- MgZn6O7 (Cm): GGA-PBE electron effective mass 0.17 m_e
- GeSSe, sheet, on the lattice of SnSSe: GLLB-SC hole mass (harmonic mean over directions) 0.479 m_e
- cubic perovskite PbSnO3 (Pm-3m, #221), cell parameters taken from CaSnO3: GGA-PBEsol lowest optical phonon at the zone centre (negative if imaginary) -108.6 cm⁻¹
- NbW (Pm-3m): SevenNet-0 (machine-learned potential) formation energy -0.14 eV/atom
- alpha-Ti, biaxially strained by +1.6% in the (0001) plane: DFT-LDA (remark: without LO-TO splitting) highest zone-center phonon 224 cm-1
- tetragonal NaMnAs (P4/nmm, #129), biaxially strained by -1.2% in the (110) plane: GGA-PBEsol magnetic moment 0.00 μB/atom
- monoclinic Si6C5Ge (Cm, #8), -1.6% axial strain in the [001] direction: GGA-PBEsol volume 11.6 Å³/atom
- CsCl-type TaW: GGA-PBE density of states within about 0.2 eV of the Fermi level 0.731 states/eV per atom, mean Fermi velocity 6.771 10⁵ m/s, energy relative to the Amm2 structure -27.12 meV/atom
- orthorhombic Ga2B2N3As (Pmm2, #25): DFT-LDA calculated smallest direct gap 1.086 eV
- monoclinic Na2In2GeS6 (Cc, #9), +2.25% axial strain in the [100] direction: revPBE electron effective mass 0.30 m_e
- KIn2CSb (P4mm): r2SCAN+D3(BJ) (remark: doubtful) density of states within about 0.2 eV of the Fermi level 0.269 states/eV per atom
- spinel Co2SiO4, without spin polarization: GGA-PBE volume 9.2 Å³/atom [lab value: Co2SiO4 (Pnma): volume = 10.56 Å³/atom (300 K, diffraction)]